GGA-PBE predicts that CaMnAsBi (space group I-4m2) (on the lattice of BaMnAsBi) has a largest spin moment on one atom of 3.795 μB.

GGA-PBE gives Hf2VC3 (space group C2/m) (-2% uniaxial strain along [010]) a density of states within about 0.4 eV of the Fermi level of 0.368 states/eV per atom, an energy relative to the unstrained cell of 6.398 meV/atom and a uniaxial stress, positive in tension of -9.108 GPa.

WC predicts that a two-dimensional crystal of ordered WSe$_{1.5}$S$_{0.5}$ (uniaxial strain of +1% parallel to the shortest primitive vector) has an electron affinity of 3.84 eV.

PW91 gives ordered Ga$_{0.5}$Al$_{1.5}$O$_{3}$ (space group Cm) (+1.6% strain along the [001] axis, no transverse cell relaxation) a hole mass (harmonic mean over directions) of 3.528 m_e, an energy relative to the unstrained cell of 2.726 meV/atom and a uniaxial stress, positive in tension of 5.335 GPa.

GGA-PBE gives Mg$_{7}$Ti (space group P$\bar{6}$m2) a lattice constant a of 6.356 Å, a lattice constant c of 5.013 Å, a density of 2.064 g/cm³, a mean distance to the nearest neighbour of 3.094 Å, a shortest distance from Ti to its first shell of neighbours of 3.072 Å and a longest distance from Ti to its first shell of neighbours of 3.178 Å.

revPBE predicts that orthorhombic PtSi (ε_[001] = +1%, uniaxial) has a volume of 15.7 Å³ per atom. When unstrained PtSi (Pnma) is measured, the volume is 14.95 Å³/atom (diffraction).

GGA-PBEsol predicts that YLuTa$_{2}$O$_{8}$ (space group P2) (biaxially strained by -2.4% in the (010) plane) has a calculated band gap of 3.96 eV.

r²SCAN gives VSnO$_{4}$ (space group Pnc2) a net moment of 0.17 μB per atom.

GGA-PBEsol gives MnIrB2P2 (space group P1) (at 6 GPa) (remark: doubtful: the cells may differ in a second way, such as a distortion that only some of them made, so their differences needn't come from the stated change) a volume of 11.0 Å³ per atom.

GGA-PBE gives GaB$_{2}$AsSb$_{2}$ (space group Imm2) a hole mass (harmonic mean over directions) of 0.166 m_e.

GGA-PBE gives SnSiGe$_{2}$O$_{8}$ (space group P2/m) (+1.12% shear, axes [001] and [010]) a lowest optical phonon at the zone centre (negative if imaginary) of 140.5 cm⁻¹.

vdW-DF-C09 gives CdSnSb$_{2}$ (space group P3m1) (ε_[0001] = +3%, uniaxial) a density of states within about 0.2 eV of the Fermi level of 0.286 states/eV per atom, an energy relative to the unstrained cell of 5.167 meV/atom and a uniaxial stress, positive in tension of 1.529 GPa.

GGA-PBEsol predicts that Fe2PtPd3Ni2 (space group Amm2) has a volume of 13.0 Å³ per atom.

GGA-PBEsol gives Cs$_{2}$TeCl$_{3}$I$_{3}$ (space group R3m) a lattice constant a of 8.020 Å, a lattice constant c of 18.93 Å, a density of 4.161 g/cm³ and a mean distance to the nearest neighbour of 2.957 Å.

PET-MAD-S 1.6 (machine-learned potential) gives cubic Laves phase Au$_{2}$Pb a bulk modulus of 88 GPa.

r²SCAN predicts that Ni$_{2}$Cu$_{3}$ (space group C2/m) (biaxially strained by -1.5% in the (001) plane) has an energy relative to the unstrained cell of 4.487 meV/atom and a mean in-plane stress, positive in tension of -4.199 GPa.